r2SCAN run on monoclinic Ca2V2O7 (space group C2/m, monoclinic) (remark: doubtful) finished: conduction-band effective mass = 2.07 m_0
r2SCAN run on monoclinic YO2 (space group C2/m, monoclinic) (remark: without LO-TO splitting) finished: top zone-centre optical mode = 898 cm⁻¹
HSE06 run on V2Co (space group I4/mcm) finished: density of electronic states g(E) within roughly 0.2 eV on either side of the Fermi level = 0.697 states/eV per atom, GH = 51.82 GPa, VRH Young's modulus = 144.9 GPa, C11 = 338.1 GPa, C12 = 231.7 GPa, C13 = 142.1 GPa
BEEF-vdW run on cubic HfZrMoIr (space group F-43m, cubic) finished: Debye temperature ΘD from the average sound velocity = 322.1 K
r2SCAN run on tetragonal ordered Hf0.5Zr0.5TaGe (space group I4mm, tetragonal), uniaxially strained by +0.5% along [110] finished: avg. transverse strain εT = -0.073 %
MACE-MPA-0 (machine-learned potential) run on BaZnGa (space group P4/nmm) (remark: without LO-TO splitting) finished: top zone-centre optical mode = 136 cm⁻¹
PBEsol run on orthorhombic V6B3C (space group Amm2, orthorhombic) finished: formation enthalpy = -0.73 eV atom⁻¹
PBEsol run on orthorhombic Na4AgI5 (space group Immm, orthorhombic) (remark: without LO-TO splitting) finished: top zone-centre optical mode = 165 cm⁻¹
r2SCAN run on B3AlNSb3 (space group R3m) finished: volumetric mass density = 5.305 g cm⁻³, mean distance to the closest neighbouring atom = 2.120 angstrom, cell length a = 3.642 angstrom, c = 35.86 angstrom, avg. NN distance at the N site (4 neighbors) = 2.048 angstrom
HISS run on tetragonal LuTe (space group P4/nmm, tetragonal) finished: cell volume per atom = 27.1 Å3/atom [expt.: LuTe (Fm-3m): volume 26.48 Å³/atom (diffraction)]
BLYP run on monoclinic NbP2 (space group C2/m, monoclinic), (001) in-plane biaxial strain of +1% finished: energy relative to the unstrained structure = 2.659 meV per atom, average in-plane stress (tensile positive) = 2.474 GPa
HSE06+BSE run on CsCuC2 (space group P42/mmc), +1.5% uniaxial strain along [110], other dimensions held finished: binding energy of the first direct exciton = 0.743 eV
PBEsol run on monoclinic Ba2In2O5 (space group C2/m, monoclinic) finished: bulk modulus K = 78 GPa
PBEsol+DMFT run on trigonal TiPtTe4 (space group P-3m1, trigonal) finished: maximum long-time d-shell magnetic moment in the paramagnetic phase = 0.232 μ_B, largest instantaneous d-shell moment m_inst = 1.566 μ_B, m*/m_band = 1.204
r2SCAN run on hexagonal NbCuSe2 (space group P6_3mc, hexagonal) finished: formation enthalpy = -0.70 eV atom⁻¹
HSE06+D3(BJ) run on trigonal ordered W0.5Mo0.5S1.75Se0.25 (space group P3m1, trigonal), (0001) in-plane biaxial strain of -1.5% (remark: without LO-TO splitting) finished: top zone-centre optical mode = 508 cm⁻¹
LDA run on monoclinic ordered In0.5GaAl0.5NAs (space group Pm, monoclinic), under 4 GPa pressure finished: density of electronic states g(E) within roughly 0.2 eV on either side of the Fermi level = 0.166 states/eV per atom
optB88-vdW run on PdCoSi2 (space group P21) finished: density of electronic states g(E) within roughly 0.2 eV on either side of the Fermi level = 0.426 states/eV per atom
PET-OMat-S (machine-learned potential) run on Y2SiAlC (space group P4/mmm) finished: cell volume per atom = 18.9 Å3/atom
vdW-DF-C09 run on monoclinic KTlAg4Nb2S8 (space group Pm, monoclinic) (remark: doubtful) finished: conduction-band effective mass = 1.30 m_0
HSE06 run on orthorhombic Rb4AuBr3 (space group Cmmm, orthorhombic), same cell size and shape as Cs4AuBr3 (remark: without LO-TO splitting) finished: top zone-centre optical mode = 74 cm⁻¹
PBEsol run on tetragonal LiCa2NS (space group P4/mmm, tetragonal) finished: formation enthalpy = -1.31 eV atom⁻¹
HSE06 run on tetragonal ScPtPd2 (space group P4/mmm, tetragonal) finished: cell volume per atom = 15.7 Å3/atom
MACE-MPA-0 (machine-learned potential) run on rhombohedral ordered K0.5Rb1.5Se0.5Te0.5 (space group R3m, rhombohedral) finished: cell volume per atom = 47.6 Å3/atom